DFT results

According to GGA-PBEsol, NaCl-type strontium monoselenide has a hole conductivity effective mass (directional harmonic mean) of 0.398 m₀.
According to PW91, a nanosheet of Bi3SbSe6 (remark: doubtful) has an electron affinity (EA) of 4.98 eV.
At the GGA-PBEsol level, tetragonal Pb2CuH6 in I4/mmm shows a mean atomic volume of 10.5 Å3/atom.
According to LDA, a nanosheet of HfZrSe4 (uniaxially strained by +3% along a shortest lattice vector) has an electron affinity (EA) of 5.36 eV.
According to GGA-PBE, MgSiN2 in R3m (+3% biaxial strain in the (0001) plane) (remark: doubtful) has an orientationally averaged electronic relative permittivity εr,∞ of 5.051.
At the GGA-PBE level, orthorhombic HfSi2O6 in C222 shows a calculated E_gap of 4.94 eV.
At the r²SCAN level, corundum-type In2O3 in R-3c shows a calculated minimum direct band gap of 1.644 eV. Measurements on In2O3 (Ia-3) find a band gap of 2.95 eV (ceramic, diffuse reflectance).
According to GGA-PBEsol, monoclinic Mg3CdZn4O8 in Pm (+2% strain along the [001] axis, no transverse cell relaxation) has a calculated minimum direct band gap of 0.811 eV.